DFT results

AlAuTi in No. 216 was studied in LDA, where its bulk modulus equals 140 GPa.

Within PBEsol, PtMoHf2 in No. 123 is found to have a bulk modulus of 189 GPa.

Within PBEsol, K2Na2Cd4Bi3As in I4mm is found to have a bulk modulus of 24 GPa.

Within MACE-MPA-0+D3(BJ) (machine-learned potential), SiSbTe3 in No. 148 is found to have a bulk modulus of 21 GPa.

Within PBEsol, In7N2P5 in No. 160 is found to have a bulk modulus of 75 GPa.

PbNi2Sc in No. 225 was studied in SevenNet-l3i5 (machine-learned potential), where its bulk modulus equals 99 GPa.

Measurements on Te (P3121) find a bulk modulus of 19 GPa. Within PBEsol, Te in No. 152 is found to have a bulk modulus of 36 GPa.

Nb5Zn in Cmmm was studied in MACE-MPA-0 (machine-learned potential), where its bulk modulus equals 163 GPa.

ordered Hg0.5Zn0.5Se0.625S0.375 in No. 1 was studied in MACE-MPA-0 (machine-learned potential), where its bulk modulus equals 51 GPa.

Within PBEsol, ordered CsNa1.5Li0.5As in No. 6 is found to have a bulk modulus of 15 GPa.

Within PET-MAD-S 1.6 (machine-learned potential), ZnSr2O2I2 in No. 12 is found to have a bulk modulus of 35 GPa.

Within PBEsol, Zr2Lu3N4 in No. 164 is found to have a bulk modulus of 165 GPa.